DFT (PBEsol) run on cubic MgTaRu2 (space group Fm-3m) finished: lowest q = 0 optical phonon frequency ν_opt (minus sign if imaginary) = 151.2 cm-1, EPC constant λ = 0.340, electron MFP at 300 K = 7.417 nm
Tersoff (force field) run on zinc(II) oxide (ZnO) (remark: without LO-TO splitting) finished: highest phonon wavenumber at q = 0 (without LO–TO splitting) = 662 cm-1; vs lab value: highest zone-centre phonon = 552 cm⁻¹ (the silent B1 mode, at 10 K, by inelastic neutron scattering, on a single crystal)
PET-OMat-S (machine-learned potential) run on orthorhombic CaPtIn2 (space group Cmcm) finished: E_form = -0.69 eV/atom
DFT (r2SCAN) run on CsF2 (space group I4/mmm), +1.8% shear strain between [110] and [001] finished: average nearest-neighbor distance ⟨dNN⟩ = 2.234 angstrom, shortest Cs–neighbor distance in the first coordination shell = 2.632 angstrom, longest Cs bond length in the first coordination shell = 2.632 angstrom
DFT (PBEsol) run on rhombohedral ordered AlAs0.75Sb0.25 (space group R3m), on the lattice of Ga4As3Sb finished: lowest q = 0 optical phonon frequency ν_opt (minus sign if imaginary) = 45.56 cm-1
DFT (PBEsol) run on orthorhombic Ta3Nb2Mo (space group Cmmm) finished: near-Fermi-level density of states (DOS, window half-width ≈ 0.4 eV) = 1.151 states/eV per atom, G_VRH = 55.40 GPa, Hill-averaged Young's modulus = 152.7 GPa, Γ-point frequency of the computational cell's topmost phonon branch = 218.2 cm-1, energy relative to the composition-weighted average of Nb5Mo and Ta5Mo in their Cmmm forms = -17.26 meV/atom, polycrystalline Poisson's ratio ν (Hill average) = 0.378
DFT (PBEsol) run on trigonal ordered Zn0.5Hg0.5Se0.25Te0.75 (space group P3m1), -0.8% biaxial strain in the (10-10) plane finished: energy relative to the unstrained structure = 0.838 meV/atom, direction-averaged in-plane stress σip (positive for tension) = -0.590 GPa
hybrid DFT (HSE06) run on MgNaAgSnS4 (space group I-4), +1.6% uniaxial strain along [001] finished: theoretical Eg = 2.60 eV
CHGNet 0.3.0 (machine-learned potential) run on monoclinic yttrium orthoniobate (YNbO4) (space group P2/c), -1.2% uniaxial strain along [100] (remark: without LO-TO splitting) finished: highest phonon wavenumber at q = 0 (without LO–TO splitting) = 735 cm-1; vs lab value: unstrained YNbO4 (M fergusonite (monoclinic), C2/c): highest zone-centre phonon = 815 cm⁻¹ (powder, Raman-active modes only, Raman spectroscopy)
optB88-vdW run on trigonal Al3Co2 (space group P-3m1) finished: K0 = 140 GPa
DFT (r2SCAN) run on Ti3Mn (space group Immm), at 3 GPa finished: longest Ti bond length in the first coordination shell = 3.028 angstrom, volumetric change = -1.991 %
MACE-MPA-0 (machine-learned potential) run on tetragonal Ir2ZnGa (space group P4/mmm) finished: elastic constant C44 = 102.6 GPa, polycrystalline Poisson's ratio ν (Hill average) = 0.333, vL (polycrystal) = 4.696 km s⁻¹, polycrystalline transverse sound velocity = 2.349 km s⁻¹, ΘD (elastic) = 325.6 K